LDA+U gives AuSe₂NbO₇ [#63] a cell volume per atom of 13 Å^3/atom.
DFT (PBE) gives HfSnPt₂S₈ [#12] a cell volume per atom of 22 Å^3/atom.
DFT (PBE) gives ordered Mg₀.₅Zn₀.₅O [#115] (under biaxial strain of +2.4% in the (001) plane) a cell volume per atom of 12 Å^3/atom.
DFT (PBE) predicts that CdZnSnO₄ [#26] (P = 16 GPa) has a cell volume per atom of 11 Å^3/atom.
Measurements on unstrained SiO2 (P6222) find a volume of 13.23 Å³/atom (diffraction). Tersoff (force field) gives β-quartz SiO₂ (uniaxially strained by -3% along [11̄00]) a cell volume per atom of 14 Å^3/atom.
LAK predicts that Ir₂PtNiSi₄ [#6] (uniaxially strained by +2.4% along [100]) has a cell volume per atom of 14 Å^3/atom.
Measurements on unstrained TiO2 (P42/mnm) find a volume of 10.41 Å³/atom (diffraction). DFT (LDA) predicts that TiO2-II [Pbcn] (-1% uniaxial strain along [001]) has a cell volume per atom of 10 Å^3/atom.
GFN1-xTB (tight binding) predicts that ordered Sn₀.₅Ge₀.₅ [#186] has a cell volume per atom of 28 Å^3/atom.
DFT (PBEsol) predicts that Cu₂GaAlTe₄ [#82] has a cell volume per atom of 27 Å^3/atom.
Stillinger-Weber (force field) predicts that Zn6S2Se3Te [P3m1] has a cell volume per atom of 23 Å^3/atom.
DFT (PBEsol) predicts that ordered Nb₀.₅Ta₀.₅ [#221] has a cell volume per atom of 18 Å^3/atom.
MACE-MPA-0 (machine-learned potential) gives YGe₂TaO₆ [#225] a cell volume per atom of 15 Å^3/atom.